Computed values

MgCd$_{2}$As$_{2}$ [P$\bar{3}$m1, No. 164]; DFT-r2SCAN; calculated smallest valence-to-conduction band gap at the same k-point: 0.433 eV
SbTeCl [P6$_{3}$mc, No. 186]; GW (G0W0 from PBE); calculated smallest valence-to-conduction band gap at the same k-point: 1.460 eV
RbBe$_{2}$F$_{5}$ [C2, No. 5], +6.75% shear, axes [001] and [010]; DFT-PBEsol; calculated smallest valence-to-conduction band gap at the same k-point: 7.241 eV
calcite calcium carbonate [R$\bar{3}$c, No. 167], (10$\bar{1}$0) biaxial strain, ε = +0.75%; DFT-HSE06; calculated smallest valence-to-conduction band gap at the same k-point: 7.243 eV
CsBaSb [P4/nmm]; DFT-HSE06; calculated smallest valence-to-conduction band gap at the same k-point: 1.572 eV
Cd2Sn2P3Sb [C2], +4.5% biaxial strain in the (010) plane, other dimensions held; HISS; calculated smallest valence-to-conduction band gap at the same k-point: 0.705 eV; ΔE vs. the undeformed cell: 44.10 meV per atom; average in-plane normal stress (+ tensile, − compressive): 5.278 GPa
ordered In$_{0.5}$Ga$_{0.5}$P$_{0.5}$Sb$_{0.5}$ [P3m1, No. 156], +6.75% shear, axes [0001] and [1$\bar{1}$00]; DFT (LDA) (remark: doubtful: the gap is so narrow that the bands may be crossed or inverted); calculated smallest valence-to-conduction band gap at the same k-point: 0.044 eV
WAlO$_{4}$ [C2/m, No. 12], (010) biaxial strain, ε = -0.5%; DFT-HSE06; calculated smallest valence-to-conduction band gap at the same k-point: 2.394 eV; ΔE vs. the undeformed cell: 0.828 meV per atom; average in-plane normal stress (+ tensile, − compressive): -2.664 GPa
half-Heusler TiPtGe [F-43m], at 5 GPa; HSE12s; calculated smallest valence-to-conduction band gap at the same k-point: 2.656 eV
Ag2CdHfSe2Te2 [Fmm2]; DFT-r2SCAN; calculated smallest valence-to-conduction band gap at the same k-point: 1.181 eV
calcium zinc oxysulfide (CaZnOS) [P6$_{3}$mc, No. 186], uniaxially strained by +1.5% along [11$\bar{2}$0]; r²SCAN+D3(BJ); calculated smallest valence-to-conduction band gap at the same k-point: 3.407 eV [measured: unstrained CaZnOS (P63mc): band gap 3.7 eV (experimental value quoted from Sambrook et al. 2007)]
ordered AlP$_{0.25}$As$_{0.5}$Sb$_{0.25}$ [P$\bar{4}$2m, No. 111], under uniaxial strain of +2.4% in the [110] direction, other dimensions fixed; DFT-PBEsol; calculated smallest valence-to-conduction band gap at the same k-point: 0.496 eV
GeSe2 [P63mc], -3% biaxial strain in the (0001) plane; HISS (remark: doubtful); calculated smallest valence-to-conduction band gap at the same k-point: 0.878 eV [measured: unstrained GeSe2 (P21/c): band gap 2.5 eV (crystalline)]
CuBS2 [I-42d]; DFT-r2SCAN; calculated smallest valence-to-conduction band gap at the same k-point: 1.952 eV [measured: band gap 3.61 eV (powder, UV-Vis diffuse reflectance)]
In$_{5}$AlP$_{4}$As$_{2}$ [P3m1, No. 156], ε$_{biax}$ = +2.4% in the (0001) plane, all other strains zero; DD-RSH-CAM; calculated smallest valence-to-conduction band gap at the same k-point: 1.025 eV
Ag$_{2}$ZnSnTe$_{4}$ [I$\bar{4}$, No. 82]; HSEsol; calculated smallest valence-to-conduction band gap at the same k-point: 0.881 eV; hole effective mass (harmonic mean over directions): 0.177 m_0
SrBaZnN2 [I4mm]; N12-SX; calculated smallest valence-to-conduction band gap at the same k-point: 1.653 eV
orthorhombic germanium selenide, under uniaxial strain of +1% in the [010] direction, other dimensions fixed; sX-LDA; calculated smallest valence-to-conduction band gap at the same k-point: 1.231 eV [measured: unstrained GeSe (orthorhombic layered, Pnma): smallest direct gap 1.21 eV (300 K, photoreflectance)]
K$_{2}$AcLaO$_{4}$ [P2/m, No. 10]; DFT-HSE06; calculated smallest valence-to-conduction band gap at the same k-point: 4.981 eV; hole effective mass (harmonic mean over directions): 1.241 m_0
rhombohedral Ba$_{2}$BiSbO$_{6}$, in the Sr$_{2}$BiSbO$_{6}$ lattice; HISS; calculated smallest valence-to-conduction band gap at the same k-point: 4.954 eV
ordered Mg$_{0.25}$Zn$_{0.75}$S$_{0.5}$Te$_{0.5}$ [C2, No. 5], uniaxially strained by +1.6% along [100]; evGW0@r²SCAN; calculated smallest valence-to-conduction band gap at the same k-point: 3.072 eV
Ba3Bi2Se6 [R-3m], on the lattice of Sr3Bi2Se6; r²SCAN+rVV10; calculated smallest valence-to-conduction band gap at the same k-point: 0.787 eV
InGa3AlN5 [R3m], -0.8% biaxial strain in the (0001) plane; DFT-PBEsol; calculated smallest valence-to-conduction band gap at the same k-point: 0.739 eV
HfPt2S6 [C2/m]; DFT-HSE06; calculated smallest valence-to-conduction band gap at the same k-point: 2.159 eV
HfSiO4 [I41/amd], +1% uniaxial strain along [001]; DFT-PBEsol; calculated smallest valence-to-conduction band gap at the same k-point: 5.771 eV
B2NP [P-4m2], +2% uniaxial strain along [001], other dimensions held; HSE03; calculated smallest valence-to-conduction band gap at the same k-point: 1.238 eV
Hf$_{3}$SiO$_{8}$ [P$\bar{4}$3m, No. 215]; DFT-r2SCAN; calculated smallest valence-to-conduction band gap at the same k-point: 4.871 eV
Ba$_{4}$BiSb$_{3}$O$_{10}$ [P1, No. 1]; DFT-r2SCAN; calculated smallest valence-to-conduction band gap at the same k-point: 2.365 eV
Ge2Si [P-3m1]; sX-LDA; calculated smallest valence-to-conduction band gap at the same k-point: 0.788 eV
InGa5Al2Sb8 [R3m]; DFT-HSE06; calculated smallest valence-to-conduction band gap at the same k-point: 0.546 eV
SrIn$_{2}$P$_{2}$ [R$\bar{3}$m, No. 166]; DFT-HSE06; calculated smallest valence-to-conduction band gap at the same k-point: 0.854 eV
Sc$_{4}$InGaN$_{6}$ [P2/m, No. 10]; DFT-HSE06; calculated smallest valence-to-conduction band gap at the same k-point: 2.156 eV